Simulation summary

In4P3As (R3m, No. 160); PBEsol; E_f: -0.20 eV/atom
BiTe (F-43m, No. 216); PBEsol; E_f: 0.25 eV/atom; vs lab value: BiTe (P-3m1): formation enthalpy = -34 kJ/mol (298 K, EMF of concentration cells)
ZnCu2SiSe2Te2 (C2, No. 5); PET-OMAD-S+D3(BJ) (machine-learned potential) (remark: without LO-TO splitting); ω_max(Γ): 388 cm⁻¹
C4H4N6S2 (C2/c, No. 15), under 8 GPa pressure; rVV10; hole conductivity effective mass (directional harmonic mean): 1.866 m_e
Li2CdSiS2Se2 (Fmm2); PBEsol; median photon energy of the optical transitions: 5.888 eV
Cu5Mg2O7 (Imm2, No. 44); PET-OMat-S (machine-learned potential) (remark: doubtful: it relaxed to a cell whose proportions differ from the given one's by over 8%; without LO-TO splitting); ω_max(Γ): 547 cm⁻¹
PbSnBeMgP4 (Ama2, No. 40); r²SCAN; density: 4.372 g/cc; average nearest-neighbor distance: 2.325 angstrom; unit-cell parameter a: 7.957 angstrom; lattice parameter b: 7.956 angstrom; cell length c: 11.60 angstrom
K5CsP2 (P3m1, No. 156); rSCAN; calculated Eg: 0.43 eV